DFT results

La3RhTe2 (I4/mmm), (001) surface by r2SCAN+rVV10 → E_surf 0.38 J/m2
Mn3Si (Fm-3m) by r²SCAN → bulk modulus B0 194 GPa
BaIrTe3 (101) (No. 62) by r²SCAN → E_surf 0.49 J/m2
NiMnIn2O6 (No. 14) by r2SCAN+U → ΔHf -1.75 eV atom⁻¹
K2Ba (No. 194) by r2SCAN+rVV10 → ΔHf 0.05 eV atom⁻¹
YAgCdF6 (No. 174) by HSE → theoretical VBM–CBM gap 4.35 eV
In2Ga3AlAs6 (01-1) (No. 1) by r2SCAN+rVV10 → E_surf 0.81 J/m2
Mn2MoN3 (No. 194) by r²SCAN → largest atomic magnetic moment 3.41 Bohr magnetons, magnetisation μ0M 0.00 T, Fermi-level spin polarization magnitude 0.00 %, E(lowest non-FM order) − E(FM) -196 meV per magnetic atom
Ni6P2S (10-11) (No. 189), ISPIN = 1 by r2SCAN+rVV10 → work function 5.10 eV
Magnéli phase V5O9 by r²SCAN → average volume per atom 10.0 Å³/atom [experimental value: volume 10.00 Å³/atom (diffraction)]
Ba2TiSnO6 (Fm-3m), (210) surface, another cut by r²SCAN (remark: may be polar) → E_surf 1.48 J/m2
CsCaGaTe3 (010) (No. 63) by HSE06, as a correction to r2SCAN+rVV10 (remark: about 1.6 eV more on a face of like energy) → HSE06 ionization potential 2.95 eV, hybrid-functional (HSE06) electron affinity at the most stable facet 1.54 eV
HfZr3Pd2 (Fd-3m) by r²SCAN → bulk modulus B0 130 GPa
La2NiP (Cmcm) by DFT-LDA → theoretical VBM–CBM gap 0.00 eV
sodium metaaluminate (010) (No. 33) by r²SCAN → E_surf 1.60 J/m2
KIn2 (No. 74) by r2SCAN+rVV10 → magnetization M 0.00 μ_B/atom
Ti2Ge3As (Cmcm) by r²SCAN → ρ_calc 6.57 g/cm3, energy relative to the most stable decomposition products 79 meV per atom, cohesive energy (E_coh) 4.46 eV atom⁻¹, DOS(EF) 0.26 per eV per atom
ScMo2In2C2 (P63/mmc), (0001) surface by the study of adsorption in HSE06 (starting from r2SCAN's structures) → adsorption energy E_ads of C at the HSE06 level 3.99 eV, adsorption energy E_ads of O at the HSE06 level 0.23 eV, HSE06 adsorption energy difference ΔE_C* − ΔE_O* 3.76 eV
CrSb2O6 (No. 147) by r2SCAN+U → bulk modulus B0 177 GPa
SrLaScZrO6 (Pc) by r²SCAN → ΔHf -3.72 eV atom⁻¹
yttrium borate (No. 167) by r2SCAN+rVV10 → bulk modulus B0 151 GPa [experimental value: YBO3 (monoclinic pseudo-vaterite, C2/c): bulk modulus 164 GPa (high-pressure powder XRD)]
CuHg2Cd8MoTe8Se4 (Cm) by r2SCAN+rVV10 → average volume per atom 31.2 Å³/atom
RbHf7N8 (R-3m) by r²SCAN → magnetization M 0.00 μ_B/atom
CuSi2P3 (010) (No. 9) by r²SCAN → VBM depth below vacuum 4.97 eV